| formula | space group | case | experiment | method | result |
|---|---|---|---|---|---|
| Au5Sn | No. 155 | -0.75% uniaxial strain along [0001] | - | DFT (r2SCAN) | average transverse strain 0.301 % |
| MnFeIn2 | No. 225 | - | - | DFT (r2SCAN) | lowest Γ-point phonon frequency excluding acoustic modes (imaginary reported as negative) 113.9 cm^-1 |
| BaAu2 | No. 191 | - | - | hybrid DFT (HSE06) | formation energy -0.72 eV/atom |
| B2 AlRu | No. 221 | - | a = 2.992 Å (quoted from Fleischer et al.), density 7.95 g/cm³ (B2) | DFT (r2SCAN) | cell length a 2.983 Å; density 8.013 g cm⁻³; average nearest-neighbor distance 2.583 Å; avg. distance from Al to its 8 NNs 2.583 Å |
| MgInAlSe2S2 | No. 5 | - | - | DFT (PBEsol) | volume per atom 25.1 Å3/atom |
| SrAsH | No. 11 | -0.8% biaxial strain in the (010) plane | - | PET-OMAD-S (machine-learned potential) | lowest Γ-point phonon frequency excluding acoustic modes (imaginary reported as negative) 57.77 cm^-1 |
| cubic Laves phase HfNi2 | - | - | volume 13.72 Å³/atom (diffraction) | DFT (r2SCAN) | volume per atom 13.5 Å3/atom |
| ScAgO2 | P63/mmc | at 16 GPa | - | PET-OMAD-S (machine-learned potential) | lowest Γ-point phonon frequency excluding acoustic modes (imaginary reported as negative) -40.89 cm^-1 |